Computed values

With GGA-PBEsol, we obtain for Cd3Hg4STe6 (R3m) a V/N of 33.0 A^3/atom.
Calculations on K2AgF3 (P-3m1) with HSE yield a V/N of 17.9 A^3/atom.
With HSE06+D3(BJ), we obtain for TiMoS2Se2 (P3m1) (+1.5% [11-20] uniaxial strain) a V/N of 18.6 A^3/atom.
Calculations on TaNb2WC4 (R3m) with HSE12s yield a V/N of 10.8 A^3/atom.
Calculations on L12 FePd3 with GGA-PBEsol yield a V/N of 14.1 A^3/atom.
With HSE06+D3, we obtain for Hf2SnSSe5 (P3m1) (-2% biaxial strain in the (0001) plane) a V/N of 24.7 A^3/atom.
Calculations on Na2Zn2GeSn (P-6m2) with SevenNet-l3i5 (machine-learned potential) yield a V/N of 21.7 A^3/atom.
Calculations on In5N2As2Sb (R3m) (+2% [0001] uniaxial strain) with GGA-PBEsol yield a V/N of 23.9 A^3/atom.
Calculations on LiNbO3-type ZnTiO3 with PET-OMAD-S (machine-learned potential) yield a V/N of 10.2 A^3/atom.
As measured, MoCo3 (P63/mmc) has a volume of 11.69 Å³/atom (diffraction). With r²SCAN, we obtain for MoCo3 (R-3m) a V/N of 11.3 A^3/atom.
As measured, unstrained TaS2 (Fmm2) has a volume of 35.06 Å³/atom (diffraction). With rev-vdW-DF2, we obtain for 1T-TaS2 (+1% [11-20] uniaxial strain) a V/N of 19.2 A^3/atom.
Calculations on In2Ga3As4Sb (I-4m2) (-1% uniaxial strain along [100]) with GGA-PBEsol yield a V/N of 25.8 A^3/atom.
With r²SCAN, we obtain for V2Co4PtGeSi4 (I4mm) (at 10 GPa) a V/N of 11.2 A^3/atom.
Calculations on ZrTiPd2 (P4/mmm) (biaxially strained by -1% in the (001) plane) with GGA-PBEsol yield a V/N of 16.5 A^3/atom.
With r²SCAN, we obtain for FeGe2 (I4/mcm) a V/N of 14.4 A^3/atom.
Measurements on Ni3Fe (Pm-3m) find a volume of 11.14 Å³/atom (diffraction). With r²SCAN, we obtain for Ni3Fe (P63/mmc) a V/N of 10.8 A^3/atom.
Calculations on MgCdSTe (R3m) with GGA-PBEsol yield a V/N of 28.4 A^3/atom.
Calculations on FeCu2Ga (Fm-3m) (at 6 GPa) with DFT-LDA yield a V/N of 11.2 A^3/atom.
With HSE, we obtain for Pd4Ag5 (Immm) a V/N of 16.4 A^3/atom.
With HSE06+D3, we obtain for C2H4N2Se2 (P21/c) a V/N of 13.9 A^3/atom.
With r²SCAN, we obtain for PdAu2In2 (P-3m1) a V/N of 20.6 A^3/atom.
In experiments on C6H8Br4Hg2N2 (P-1), the volume is 15.39 Å³/atom (100 K, diffraction). With rVV10, we obtain for C6H8Br4Hg2N2 (P-1) a V/N of 15.3 A^3/atom.
Calculations on AgCu3Zn4 (P4/mmm) (+1.5% [001] uniaxial strain) with r²SCAN yield a V/N of 13.3 A^3/atom.
With PET-MAD-S 1.6+D3(BJ) (machine-learned potential), we obtain for Y3GaO6 (Cmc21) a V/N of 13.2 A^3/atom.